Computed values

InB3N4 (space group P3m1, trigonal), (11-20) surface, slab thickness = 4.1 Å | r2SCAN+SOC | calculated band gap: 0.68 eV
BiTe2 (space group C2/m), sheet, 2 layers | rVV10 | calculated band gap: 0.51 eV
Tl2CdSe2 (space group Pbam, orthorhombic) | GGA-PBEsol | calculated band gap: 0.00 eV
Cs2LiSb (space group Cmcm, orthorhombic), (010) surface, slab thickness = 8.7 Å | HISS | calculated band gap: 0.74 eV
LaIrAuGa2 (space group P4/nmm, tetragonal) | DFT-LDA | calculated band gap: 0.00 eV
Zn2CdBeS2Te2 (space group Pm) | GGA-PBEsol | calculated band gap: 0.66 eV
Pd2Ni2Zn3 (space group R-3m, rhombohedral), (001) surface, slab thickness = 12.0 Å | HSE | calculated band gap: 0.00 eV
Pt10InGa5 (space group P2/m, monoclinic) | DFT-LDA | calculated band gap: 0.00 eV
Ba2IrO4 (space group I4/mmm, tetragonal), (100) surface, slab thickness = 6.0 Å | HSE03 | calculated band gap: 0.00 eV [expt.: Ba2IrO4 (I4/mmm): band gap = 0.11 eV (film, 295 K, optical absorption edge)]
ScAgGa, (100) film, about 9 Å thick ({11-20} on the underlying hexagonal axes) | AM05 | calculated band gap: 0.00 eV
Pt2B, film with its surfaces parallel to the (010) planes, roughly 8 angstroms thick | TM | calculated band gap: 0.00 eV
Ge2PtSe2Te2 (space group C2/m, monoclinic), two-dimensional (2D) nanosheet, 1-layer slab | HSE06+D3 | calculated band gap: 1.37 eV